orthorhombic germanium selenide, +1% [010] uniaxial strain by r²SCAN+rVV10 (remark: without LO-TO splitting) => top optical phonon 234 cm-1; vs experiment: unstrained GeSe (gamma, hexagonal layered, P63mc): highest zone-centre phonon 269 cm⁻¹ (Raman spectroscopy)
ordered Sc2Hf0.5Zr0.5In (I4/mmm, #139) by MACE-MPA-0 (machine-learned potential) => shear modulus (Hill average) 41.65 GPa, Young's modulus (Hill average) 105.5 GPa, highest zone-centre vibration of the computed cell 209.1 cm⁻¹, energy of mixing from Sc2ZrIn and Sc2HfIn in the P4/mmm structure -0.269 meV/atom, Poisson's ratio (Hill average) 0.267, longitudinal speed of sound in a polycrystal 4.619 km/s
LaMo2Si2C (P4/mmm) by LAK (remark: doubtful: it includes the strain energy of another functional's geometry) => energy of formation -0.46 eV/atom
platinum monogermanide (P4/nmm, #129) by HSE12s => density of states within about 0.2 eV of the Fermi level 0.135 states/eV per atom